PBE0@PBE gives zinc blende ZnSe in F-43m (at 3 GPa) a calculated lowest direct bandgap of 3.076 eV. Experiment gives ZnSe (F-43m) at ambient pressure a band gap of 2.7 eV (bulk). SCAN gives monoclinic In₃GaPAs₃ in Pm a calculated lowest direct bandgap of 0.248 eV. GGA-PBEsol predicts that tetragonal Cs₅Sr₂As₃ in I4/mmm has a calculated lowest direct bandgap of 0.263 eV. MS2 gives trigonal WMoSe₂Te₂ in P3m1 (+1% biaxial strain in the (0001) plane) a calculated lowest direct bandgap of 1.028 eV. PBE0@PBE predicts that hexagonal SiO₂ in P6₂22 (+1.5% biaxial strain in the (0001) plane) has a calculated lowest direct bandgap of 8.438 eV. Experimentally, unstrained SiO2 (P42/mnm) has an optical gap of 8.75 eV (single crystal, 290 K, optical absorption threshold). GW (G0W0 from PBE) predicts that HfPtS4 in P2/m (remark: doubtful: the step to a band edge, which was taken from another method's bands, may not hold here) has a calculated lowest direct bandgap of 1.515 eV. B3LYP gives cubic Cs₂NaBiBr₆ in Fm-3m a calculated lowest direct bandgap of 4.532 eV. HSE06@PBE predicts that alpha-cristobalite GeO2 in P41212 has a calculated lowest direct bandgap of 5.354 eV. When GeO2 (rutile, P42/mnm) is measured, the band gap is 4.68 eV (10 K, optical absorption). r²SCAN gives orthorhombic SnSeO₅ in Pnma a calculated lowest direct bandgap of 0.496 eV. WC predicts that cubic BaSe in Fm-3m (on the lattice of BaS) has a calculated lowest direct bandgap of 1.716 eV. Experimentally, unstrained BaSe (NaCl type, Fm-3m) has a smallest direct gap of 3.66 eV (single crystal, 2 K, direct gap at X point). PBE+D3 predicts that trigonal Cd₂SSe in P3m1 (+3% biaxial strain in the (11-20) plane) has a calculated lowest direct bandgap of 0.471 eV. HSE06@PBE predicts that orthorhombic Sn₃GeSi₂N₈ in Imm2 (+2.25% shear strain between [001] and [010]) has a calculated lowest direct bandgap of 2.026 eV. DFT-LDA gives spinel ZnIn₂O₄ (-1% uniaxial strain along [110]) a calculated lowest direct bandgap of 1.186 eV. PBE+D3 predicts that trigonal Cd₃SeTe₂ in P3m1 (at 3 GPa) has a calculated lowest direct bandgap of 0.397 eV. HSE06@PBE gives orthorhombic Al₃GaSb₂As₂ in Fmm2 a calculated lowest direct bandgap of 1.077 eV. r²SCAN predicts that monoclinic Cd₄S₃Se in Pm has a calculated lowest direct bandgap of 1.317 eV.